Calculated properties

formula & space group & case & theory & remark & result & measured \\
\hline
BaCaTi2O6 & P4/mmm & - & PBEsol+U & - & calculated minimum direct band gap 2.629 eV & - \\
wurtzite CdTe & - & - & PET-OMat-S (machine-learned potential) & - & volume 36.4 Å3/atom & CdTe (F-43m): volume 34.01 Å³/atom (diffraction) \\
AlGaO3 & R32 & - & PBEsol & - & E_form -2.54 eV per atom & - \\
SnSiGe2 & Pmm2 & - & PBEsol & - & E_form 0.08 eV per atom & - \\
CuFeOTe & P3m1 & - & PBE & not the ground state & ρ_calc 6.323 g/cm3; mean NN distance 2.129 Å; unit-cell edge length a 3.528 Å; length of lattice vector c 6.406 Å; mean bond length between the Te site and its 4 nearest neighbours 2.606 Å & - \\
GeSi2O6 & C2 & (001) plane strained biaxially by +2% & r2SCAN & - & calculated electronic band gap 5.18 eV & - \\
Mn4ZnAlO8 & F-43m & - & r2SCAN & - & net spin moment 1.21 μB per atom & - \\
Hf5CN4 & R-3m & - & PET-OMAD-S (machine-learned potential) & - & volume 11.5 Å3/atom & - \\
Be2PI & P3m1 & at the lattice parameters of Be2AsI & PBE+D3(BJ) & - & static k value 9.0 & - \\
Mn3SnO & R-3m & on the lattice of Mn3SnC & PBE & - & electronic density of states near the Fermi level (within about 0.4 eV) 0.797 states/eV per atom; highest spin magnetic moment among all atomic sites 2.276 Bohr magnetons & - \\
cubic SrTiO3 & Pm-3m & -1.2% uniaxial strain along [111] & PBEsol & - & calculated electronic band gap 1.77 eV & unstrained SrTiO3 (Pm-3m): band gap 3.22 eV (ellipsometry) \\
Co2CTe & Pmn2_1 & - & MS2 & - & electronic density of states near the Fermi level (within about 0.2 eV) 0.646 states/eV per atom & - \\
Ni3Pd & Fm-3m & under an applied pressure of 2.5 GPa & PBEsol & - & volume 11.5 Å3/atom & - \\
TaS2 & - & sheet, +3.2% biaxial strain in its plane & LDA & - & work function φ 5.28 eV & - \\
Ge3C5 & P-43m & - & PET-OMAD-S (machine-learned potential) & - & Hill-averaged shear modulus GH 186.3 GPa; modulus of elasticity (Hill average) 435.7 GPa; second-order elastic constant C11 414.8 GPa; second-order elastic constant C12 122.1 GPa; second-order elastic constant C44 219.0 GPa & - \\
SiGe & Pmna & -3% biaxial strain in the (001) plane & LDA & - & strain energy Es 19.60 meV per atom; direction-averaged in-plane stress σip (positive for tension) -5.066 GPa & - \\
ScZn2S3F & P-6m2 & - & PBE & doubtful: it includes the strain energy of another functional's geometry & E_form -1.38 eV per atom & - \\
PtPd2Ni5Si8 & Pm & - & r²SCAN+rVV10 & doubtful: it includes the strain energy of another functional's geometry & E_form -0.50 eV per atom & - \\
BaSrHf2O6 & P4/mmm & - & MS2 & - & calculated minimum direct band gap 4.176 eV & - \\
CrSe2 & P-3m1 & - & r²SCAN+rVV10 & - & electronic density of states near the Fermi level (within about 0.2 eV) 0.501 states/eV per atom; average band velocity magnitude at EF 4.646 10⁵ m/s; near-EF spin polarization 50.00 %; highest spin magnetic moment among all atomic sites 2.913 Bohr magnetons & - \\
GaB5N4As2 & P3m1 & - & LDA & doubtful: it includes the strain energy of another functional's geometry & E_form -0.61 eV per atom & - \\
PdTe2 & P-3m1 & - & LDA & - & electronic density of states near the Fermi level (within about 0.2 eV) 0.478 states/eV per atom; average band velocity magnitude at EF 6.935 10⁵ m/s; directionally averaged bare plasma frequency 5.907 eV; ab-plane unscreened plasma frequency 6.060 eV; bare c-axis plasma frequency ωp,c 5.588 eV; product of resistivity and electron mean free path, averaged over directions 12.28 10⁻¹⁶ Ω m² & plasma energy 4.5 eV (in the basal plane, 10 K, infrared reflectivity), plasma energy 4.5 eV (roughly, in the basal plane, at a low temperature, from the optical conductivity's spectral weight, on a single crystal) \\
NiInSn2 & P-6m2 & - & MACE-MPA-0 (machine-learned potential) & - & bulk modulus K 56 GPa & - \\
Mo2S2SeTe & P3m1 & +1% biaxial strain in the (0001) plane, other dimensions held & rVV10 & - & mean NN distance 2.529 Å; shortest Se–neighbor distance in the first coordination shell 2.582 Å; longest Se bond length in the first coordination shell 2.582 Å & - \\